Calculated properties

CaAl2Sb2 (R-3m)
functional: PET-OMAD-S (machine-learned potential)
ΔHf: -0.41 eV/atom

Cr2MoAg12 (#87)
functional: r²SCAN
calculated band gap Eg: 0.00 eV

C13H11Br2N2Sb (Cm), +2% biaxial strain in the (001) plane
functional: PET-MAD-S 1.6 (machine-learned potential)
average volume per atom: 13.5 Å3/atom
measured: unstrained C13H11Br2N2Sb (Cm): volume = 12.23 Å³/atom (120 K, diffraction)

NaCuCdS2 (#156), at 4.5 GPa
functional: HSE06
average volume per atom: 18.7 Å3/atom

ordered AlP0.25As0.25Sb0.5 (#8), -3% uniaxial strain along [001]
functional: HSE06
calculated lowest direct bandgap: 1.706 eV
hole conductivity effective mass (directional harmonic mean): 0.251 m_0
E_strained − E_unstrained: 7.406 meV atom⁻¹
uniaxial stress (tension positive): -3.067 GPa

SrMnCl4 (#10), on the lattice of CaMnCl4
functional: rev-vdW-DF2
net magnetization: 0.83 μB per atom

Ir2As3N (P21)
functional: r²SCAN
average volume per atom: 15.8 Å3/atom

ordered W0.5Mo0.5O3 (#160), -1.5% biaxial strain in the (0001) plane
functional: LDA
calculated lowest direct bandgap: 2.034 eV

ScBiSb2S3Te3 (#6)
functional: r²SCAN
remark: doubtful
photon energy at which the absorption coefficient reaches 10 μm⁻¹: 1.524 eV

HgZn4Te5 (R3m), +2% uniaxial strain along [0001], other dimensions held
functional: HSE06
calculated lowest direct bandgap: 1.147 eV

YTlSeTe (#187)
functional: r²SCAN
hole conductivity effective mass (directional harmonic mean): 0.270 m_0
G_Hill: 21.13 GPa
isotropic Young's modulus in the Voigt–Reuss–Hill (VRH) scheme: 53.44 GPa
single-crystal elastic constant C11: 65.52 GPa
single-crystal elastic constant C12: 23.35 GPa

ordered Ba0.5Sr0.5InP (#164)
functional: MACE-MPA-0 (machine-learned potential)
G_Hill: 21.37 GPa
isotropic Young's modulus in the Voigt–Reuss–Hill (VRH) scheme: 53.96 GPa
single-crystal elastic constant C11: 68.77 GPa
single-crystal elastic constant C12: 20.75 GPa
single-crystal elastic constant C13: 24.54 GPa
single-crystal elastic constant C33: 63.99 GPa

V2PtNi3 (P4/mmm)
functional: r²SCAN
lowest optical phonon frequency at Γ (imaginary shown as negative): 82.41 cm^-1

Ni4Te3SO4 (#107), spins ferromagnetic
functional: PBEsol
length of lattice vector a: 5.279 angstrom
c lattice constant: 14.04 angstrom
density: 6.057 g/cm^3
mean distance to the closest neighbouring atom: 2.085 angstrom

NaPbTiBiO6 (#216)
functional: rMS-RPBEl
ΔHf: -1.47 eV/atom

Ba4Ta2O9 (#176)
functional: B1WC
calculated band gap Eg: 5.55 eV

La6BiSbO6 (#8)
functional: PBEsol
average volume per atom: 21.7 Å3/atom

Be2Hf (#191), +0.75% uniaxial strain along [11-20]
functional: PBEsol
lowest optical phonon frequency at Γ (imaginary shown as negative): 368.2 cm^-1

MoRu2Ni (#123), +1.6% uniaxial strain along [100]
functional: r²SCAN
average volume per atom: 13.3 Å3/atom

Lu2ZnNi2 (#71), -1.5% uniaxial strain along [100]
functional: r²SCAN
density of states within about 0.2 eV of the Fermi energy: 0.575 states/eV per atom
E_strained − E_unstrained: 1.452 meV atom⁻¹
uniaxial stress (tension positive): -1.686 GPa

Sc4RhCo2Hg (#166)
functional: PET-OMat-S (machine-learned potential)
average volume per atom: 17.4 Å3/atom

ordered Zn0.875Mg0.125Se0.875Te0.125 (#156)
functional: PET-OMAD-S (machine-learned potential)
G_Hill: 23.50 GPa
isotropic Young's modulus in the Voigt–Reuss–Hill (VRH) scheme: 61.97 GPa
single-crystal elastic constant C11: 89.45 GPa
single-crystal elastic constant C12: 43.33 GPa
single-crystal elastic constant C13: 34.42 GPa
single-crystal elastic constant C33: 110.0 GPa

Fr3RbBrCl3 (Amm2)
functional: r²SCAN
median optical transition energy: 10.86 eV

BaInVF6 (#156), spins up-up-down
functional: LDA
highest spin magnetic moment among all atomic sites: 1.799 μ_B
total energy difference ΔE relative to the FM-initialised state: 5.733 meV per V atom